1. Co2PtNi3 (space group P3m1), -1.2% biaxial strain in the (0001) plane: PBEsol+DMFT maximum long-time d-shell magnetic moment in the paramagnetic phase 1.164 μB, instantaneous d-shell moment (maximum over sites) 1.737 μB, quasiparticle mass enhancement 1/Z 2.617
2. C14H8Se2 (space group Pbca), at 1 GPa: HSE06+D3 atomic volume 10.9 A^3/atom [measured: C14H8Se2 (Pbca) at ambient pressure: volume = 11.95 Å³/atom (293 K, diffraction)]
3. Mg2Pt4B (space group Cmmm), -1% biaxial strain in the (001) plane: HSE03 (remark: doubtful: differences from other cells or methods may come from unequal k-meshes, smearings or other settings) density of electronic states g(E) within roughly 0.2 eV on either side of the Fermi level 0.233 states/eV per atom
4. CrCo4Ga3 (space group P4/mmm), at 4 GPa: PET-OMat-S (machine-learned potential) atomic volume 11.6 A^3/atom